compound, space group, system, method, remark, result, lab value
In₃Ga₂P₃As₂, Imm2, ε_biax = +1% in the (001) plane, rev-vdW-DF2, -, calculated energy gap 0.2 eV, -
nevskite (bismuth monoselenide), -, ε_biax = -1.5% in the (0001) plane, PBE+D3(BJ), -, a 4.158 Å; c-axis lattice parameter 23.07 Å; D_calc 8.306 g/cm3; average nearest-neighbor distance ⟨d_NN⟩ 2.924 Å; shortest center-to-vertex distance in the Se coordination polyhedron 2.859 Å; maximum distance from Se to its first-shell neighbors 3.079 Å, "unstrained BiSe (P-3m1): a = 4.179, c = 23.028 Å (powder X-ray diffraction); unstrained BiSe (nevskite, P-3m1): density = 8.31 g/cm³ (from X-ray cell)"
Ga₄PAs₃, Pm, under 1.5 GPa, PBEsol+D3, -, calculated energy gap 0.8 eV, "Ga4PAs3 (alloy, F-43m): band gap = 1.72 eV (film, photoluminescence)"
MgZnO₂, Cm, -1.2% [010] uniaxial strain, HSE06@PBE, -, calculated energy gap 3.6 eV, Mg0.5Zn0.5O (alloy): band gap = 4.5 eV (film)
AlGaPAs, Pmc2₁, under 1.5 GPa, GGA-PBEsol, -, lowest Γ-point phonon frequency excluding acoustic modes (imaginary reported as negative) 65.92 cm^-1, -
HfMo₂ReS₈, P3m1, -, MS2, -, calculated energy gap 0.0 eV, -
Fe3SO6, R3, at 15 GPa, GGA-PBEsol, -, magnetic moment per atom 0.4 μB/atom, -
PtPdNi2Si4, Pm, +1.2% biaxial strain in the (100) plane, PET-OMat-S (machine-learned potential), -, average volume per atom 14 Å³ per atom, -
Cs2PbSnBr6, P4/mmm, -, GGA-PBE, -, D_calc 4.199 g/cm3; average nearest-neighbor distance ⟨d_NN⟩ 3.210 Å; a 5.962 Å; c-axis lattice parameter 11.92 Å; avg. NN distance at the Br site (2 neighbors) 2.981 Å, -
theta-Al2O3, C2/m, +1.5% uniaxial strain along [010], GGA-PBEsol, -, hole effective mass (harmonic mean over directions) 4.764 m_0, -
PbBF4I, F-43m, -, GGA-PBE, -, calculated min. direct gap 2.815 eV, -
cubic cesium triiodogermanate, -, -, TPSS, -, ΔH_f -1.0 eV/atom, -
BaGaBO₃F₂, P6₃/m, -, vdW-DF, -, calculated min. direct gap 5.838 eV, -
Nb₃RuCN₂, I4mm, under 4 GPa, r2SCAN meta-GGA, -, density of states within about 0.2 eV of the Fermi energy 0.522 states/eV per atom, -
TaNb₂C₃, P-3m1, -, r2SCAN meta-GGA, -, density of states within about 0.2 eV of the Fermi energy 0.326 states/eV per atom, -
GeSi₅N₈, I-4, ε_biax = -0.8% in the (001) plane, HSE06@PBE, -, calculated min. direct gap 5.439 eV, -
Au₃Cd, Fm-3m, -, r2SCAN meta-GGA, -, D_calc 16.02 g/cm3; average nearest-neighbor distance ⟨d_NN⟩ 2.871 Å; a 6.631 Å; avg. NN distance at the Cd site (8 neighbors) 2.871 Å, -
Al₂Ge₄O₁₁, P-1, -, r2SCAN+rVV10, -, m_e* 0.43 m_0, -
ZrTiSi4, Amm2, at 4 GPa, GGA-PBE, -, density of states within about 0.2 eV of the Fermi energy 0.222 states/eV per atom, -
C54-titanium disilicide, -, +2.4% [010] uniaxial strain, GGA-PBE, -, maximum distance from Si to its first-shell neighbors 2.851 Å; mean transverse strain ε_trans -0.146 %, -
W₂TaReS₈, P-6m2, "+2% [11-20] uniaxial strain, lateral dimensions fixed", r2SCAN+D3(BJ), -, magnetic moment per atom 0.1 μB/atom, -
WC-type niobium(III) nitride, -, under 3 GPa, r2SCAN meta-GGA, -, average volume per atom 11 Å³ per atom, NbN (P-6m2) at ambient pressure: volume = 10.44 Å³/atom (diffraction)
Sn₂SSe, -, 2D sheet, AM05, doubtful, electron affinity (EA) 3.3 eV, -
Ag3Ga3Sn2, Pmm2, -, PET-OMAD-S (machine-learned potential), -, ΔH_f 0.0 eV/atom, -